{"compound": "bct Sn", "space_group": "I4/mmm", "method": "WC", "cell volume per atom [Å3/atom]": 27.1, "observed": "volume 29.51 Å³/atom (diffraction)"}
{"compound": "ZrNbMo2Si2", "space_group": "Pmn21", "method": "HSE06", "E_form [eV per atom]": -0.69}
{"compound": "In2Ga2P2AsSb", "space_group": "P-4, tetragonal", "system": "2 + 2 superlattice", "method": "SevenNet-0 (machine-learned potential)", "arithmetic mean of the Voigt and Reuss shear moduli [GPa]": 19.67, "Young's modulus (Voigt–Reuss–Hill average) [GPa]": 52.17, "Poisson's ratio (Voigt–Reuss–Hill average)": 0.326, "Vickers hardness H_V from an empirical formula [GPa]": 2.970, "v_L (polycrystal) [km s⁻¹]": 3.920, "speed of sound (shear waves, polycrystal) [km s⁻¹]": 1.992}
{"compound": "LaBrClI", "space_group": "Pm", "system": "1 + 1 superlattice", "method": "HSE06", "hole effective mass m_h* harmonically averaged over directions [m0]": 1.282}
{"compound": "BeHgGe2As4", "space_group": "I-4", "method": "r2SCAN", "E_form [eV per atom]": -0.09}
{"compound": "SrAu2Sn2", "space_group": "P4/nmm, tetragonal", "method": "PET-MAD-S 1.6 (machine-learned potential)", "cell volume per atom [Å3/atom]": 25.2}
{"compound": "A15 Mo3Ga", "space_group": "Pm-3n", "method": "HSE06", "remark": "doubtful: the k-mesh, or the interpolation on it, may be too coarse", "D(E) averaged from about 0.4 eV below to about 0.4 eV above E_F [states/eV per atom]": 0.370}
{"compound": "Hf2Zr2RuRh3", "space_group": "Cm, monoclinic", "system": "2 + 2 superlattice", "method": "r2SCAN", "E_form [eV per atom]": -0.86}
{"compound": "Hf2Ni8AgHg", "space_group": "Pmn21, orthorhombic", "system": "2 + 2 superlattice", "method": "PBEsol", "E_form [eV per atom]": -0.38}
{"compound": "LaPrFe2Ge6", "space_group": "Pmn21", "system": "2 + 2 superlattice", "method": "PBEsol", "D(E) averaged from about 0.4 eV below to about 0.4 eV above E_F [states/eV per atom]": 1.030, "spin polarization ratio near the Fermi energy [%]": 52.86, "largest atomic spin magnetic moment [μB]": 1.976}
{"compound": "PtWSe4", "space_group": "R-3m", "system": "2 + 2 superlattice", "method": "r2SCAN+rVV10", "cell volume per atom [Å3/atom]": 22.1}
{"compound": "PdPtNi2Ge2", "space_group": "P21/m, monoclinic", "system": "2 + 2 superlattice", "method": "PET-OMat-S (machine-learned potential)", "E_form [eV per atom]": -0.42}
{"compound": "Ti4Mn3Rh", "space_group": "P4/mmm, tetragonal", "method": "r2SCAN-L", "E_form [eV per atom]": -0.42}
{"compound": "Cd4SSeTe2", "space_group": "I-4, tetragonal", "method": "PET-MAD-S 1.6+D3(BJ) (machine-learned potential)", "E_form [eV per atom]": -0.66}
{"compound": "MoWSiGe3", "space_group": "Amm2, orthorhombic", "system": "1 + 1 superlattice", "method": "PET-MAD-S 1.6 (machine-learned potential)", "cell volume per atom [Å3/atom]": 14.6}
{"compound": "ZrWSe4", "space_group": "R3m", "system": "1 + 1 superlattice", "method": "GFN1-xTB (tight binding)", "remark": "doubtful: it relaxed to a cell whose proportions differ from the given one's by over 8%", "cell volume per atom [Å3/atom]": 21.1}
{"compound": "Hf2CoPd", "space_group": "Amm2, orthorhombic", "method": "PET-OMat-S (machine-learned potential)", "E_form [eV per atom]": -0.52}
{"compound": "Sc4Au2ZnAl", "space_group": "R-3m", "method": "MACE-MPA-0 (machine-learned potential)", "arithmetic mean of the Voigt and Reuss shear moduli [GPa]": 35.80, "Young's modulus (Voigt–Reuss–Hill average) [GPa]": 93.27, "elastic stiffness c11 [GPa]": 141.1, "elastic stiffness c12 [GPa]": 58.09, "elastic stiffness c13 [GPa]": 38.17, "elastic stiffness c33 [GPa]": 157.4}
{"compound": "WSTe", "system": "freestanding sheet", "method": "r2SCAN+D3(BJ)", "calculated lowest direct bandgap [eV]": 1.682}
{"compound": "L10 CoNi", "space_group": "P4/mmm", "system": "1 + 1 superlattice", "method": "LDA", "D(E) averaged from about 0.4 eV below to about 0.4 eV above E_F [states/eV per atom]": 1.204, "spin polarization ratio near the Fermi energy [%]": -62.28, "largest atomic spin magnetic moment [μB]": 1.593, "magnetocrystalline anisotropy energy (positive for an easy axis) [meV/atom]": 0.077, "magnetocrystalline anisotropy energy per unit volume (positive values favor an easy axis) [MJ/m³]": 1.219, "M_orb for the most magnetic atomic species [μB]": 0.090, "observed": "Co0.5Ni0.5 (alloy, Fm-3m): magnetic anisotropy constant -0.0108 MJ/m³ (293 K, K1; composition in %); CoNi (alloy, Fm-3m): ordered moment 1.8 μB (for Co, neutron diffuse scattering)"}
{"compound": "MoSe2F", "space_group": "R-3m, rhombohedral", "method": "BLYP", "remark": "doubtful: the cell's symmetry or starting geometry may have kept it from a lower structure", "D(E) averaged from about 0.4 eV below to about 0.4 eV above E_F [states/eV per atom]": 0.560}
{"compound": "Fe2InS2", "space_group": "I4/mmm, tetragonal", "method": "LDA", "calculated bandgap energy [eV]": 0.00}
{"compound": "Mg2ZnCdSSe3", "space_group": "Cm, monoclinic", "system": "1 + 1 superlattice", "method": "PBEsol", "calculated bandgap energy [eV]": 1.49}
{"compound": "ZrTiMn2Co2Ga2", "space_group": "P-4m2, tetragonal", "system": "1 + 1 superlattice", "method": "MACE-MPA-0 (machine-learned potential)", "arithmetic mean of the Voigt and Reuss shear moduli [GPa]": 70.40, "Young's modulus (Voigt–Reuss–Hill average) [GPa]": 180.7, "Poisson's ratio (Voigt–Reuss–Hill average)": 0.283, "v_L (polycrystal) [km s⁻¹]": 5.494, "speed of sound (shear waves, polycrystal) [km s⁻¹]": 3.021, "Debye temperature Θ_D from the average sound velocity [K]": 419.8}